Calculated properties

* InCuPt (P4/nmm): r2SCAN plasma frequency 6.72 eV, rms Fermi velocity 8.88 ×10⁵ m/s, resistivity times mean free path 10.2 ×10⁻¹⁶ Ω m², lowest plasma frequency 6.19 eV, highest plasma frequency 6.97 eV, resistivity times mean free path along best axis 9.76 ×10⁻¹⁶ Ω m²
* CuMoHf₂ (Fm3̄m): r2SCAN absorption of a small sphere in water (400 to 700 nm) 17 μm²/μm³, absorption of a small sphere in water (700 to 1350 nm) 4.1 μm²/μm³
* SrCu2GaAl (P4/nmm): r2SCAN density 5.43 g/cm³
* Sn₄AuNi (P4/mmm): r2SCAN bulk modulus 81 GPa
* Sn₃ZnPd₄Y₂ (P4̄m2): r2SCAN volume 21 Å³ per atom
* NiAgF₄ (P2₁/c): HSE06 computed least direct gap 2.23 eV
* BiSn₄Mg₈ (Pm3̄m): r2SCAN interband ε2 (0.5 eV) 43, interband ε2 (0.75 eV) 25, interband ε2 (1 eV) 11, interband ε2 (1.25 eV) 8.8, interband ε2 (1.5 eV) 7.9, interband ε2 (2 eV) 21
* La3MgIn3 (C2/m): r2SCAN volume 31 Å³ per atom
* CrNbO4 (Pbcn): r2SCAN+U computed least direct gap 2.30 eV [lab value: CrNbO4 (alloy, P42/mnm): band gap 2.39 eV (UV-vis diffuse reflectance)]
* C₁₉H₁₄Cl₂N₂O (P1̄): r2SCAN+rVV10 shifted to the HSE06 gap computed onset above band gap 0.03 eV, onset of direct absorption at 10 per μm 2.67 eV, direct absorption at 589 nm 0.00 per μm, efficiency of an ideal solar cell 0.5 μm thick by direct absorption 9.1 %
* NpIn₃Br₇ (Cm): r2SCAN+rVV10 hole mass (along b) 0.56 m_e, hole mass (at 12° from the normal to the bc plane) 1.2 m_e, hole mass (at 12° from c) 1.4 m_e
* Zn₈Ru₃Y₃ (Immm), 99Ru Mössbauer spectrum: r2SCAN mean isomer shift against Ru metal -0.17 mm/s
* InPt₂Y (P6₃/mmc): r2SCAN volume 20 Å³ per atom
* KSr2AcSe4 (P2/m): r2SCAN+rVV10 shifted to the HSE06 gap refractive index at long wavelengths 2.21, electronic permittivity 4.88, refractive index at 589 nm 2.33, birefringence at long wavelengths 0.058, birefringence at 589 nm 0.074, onset of direct absorption at 1 per μm 3.25 eV
* PtLa₂KO₅ (P4/mbm): r2SCAN electron mass (in the ab plane) 10 m_e, electron mass (along c) 6.4 m_e
* Tl2LaBiSe4 (P2/m): r2SCAN+rVV10 computed band gap 0.8 eV